Calculated properties

| crystal | symmetry | system | method | volume [Å³/atom] | lab value |
|---|---|---|---|---|---|
| Nb₂AsP₃ | Cm | - | GGA-PBEsol | 16 | - |
| rock-salt ScSe | - | - | PET-OMAD-S (machine-learned potential) | 20 | volume = 20.09 Å³/atom (diffraction) |
| CsCl-type MgAg | - | - | LDA | 17 | volume = 17.64 Å³/atom (diffraction) |
| Ga2InP3 | I-4m2 | - | GFN1-xTB (tight binding) | 23 | - |
| antiperovskite Sr₃NSb | Pm-3m | P = 3 GPa | rev-vdW-DF2 | 27 | - |
| LaNi2P2 | I4/mmm | - | r²SCAN | 15 | volume = 15.47 Å³/atom (diffraction) |
| Sc₃AlN₄ | I4/mmm | - | GGA-PBEsol | 11 | - |
| Hg₄SeTe₃ | P-4m2 | - | GGA-PBEsol | 33 | - |